First-principles data

compound; space group; system; theory; calculated band-gap energy [eV]; measured
AuGeSr; P-6m2; -; M06-SX; 0.00; -
B1 CTi; -; +1% uniaxial strain parallel to [110]; HSE06; 0.00; -
Br5I3Pt4; P1; -; HSE06; 2.33; -
diamond-cubic Ge; Fd-3m; -; vdW-DF-cx; 0.00; -
Ca4SSe3; Cmmm; -; HSE06; 3.06; -
Zr4ZnC2Sb; P-6m2; -; HSE06; 0.00; -
GeSiSn; C2/m; -2.4% (100) biaxial strain, out-of-plane dimension fixed; rev-vdW-DF2; 0.00; -
As2B3Sb; Imm2; (010) in-plane biaxial strain of -2.4%; HSE06; 1.08; -
BaO; P42/mnm; -; HSE06; 2.81; BaO (rocksalt, Fm-3m): band gap 4.0 eV
Lu3O4S3Sc; Amm2; -; rev-vdW-DF2; 1.88; -
HfMg2O4; Pbam; -; vdW-DF-cx; 4.29; -
AlGa7N8; R3m; -; r2SCAN; 2.35; -
Au6Hg2Pt3Zn; Cmm2; +2% (100) biaxial strain, out-of-plane dimension fixed; HSEsol; 0.00; -
Cd2GeSiSb4; I-4; at 3 GPa; HSE06; 0.80; -
rutile GeO2; -; -; DSH; 5.13; band gap 4.68 eV (rutile, 10 K, optical absorption)
S3Sr; P-42_1m; -; r2SCAN; 1.87; -
SnAgGe; F-43m; on the lattice of SnPtGe; HSE12s; 0.00; -
IrNiRhTa; Pmmm; constrained to the HfIrRhNi lattice; LDA; 0.00; -
CuK4P2S8; P-1; -; GW (G₀W₀@r2SCAN); 2.31; -
Cu2S4SiZn; Pc; -; HSE06; 3.06; Cu2S4SiZn (α, orthorhombic): band gap 3.25 eV
AuPSSe; P1; -; rVV10; 0.00; -
BeCd2Se4Zn; R3m; -; HSE06; 1.86; -
CaIr2Nb2; I4/mmm; -; HISS; 0.00; -
Cs2TlInBr4; P2/m; -; DD-r2SCANH; 4.67; -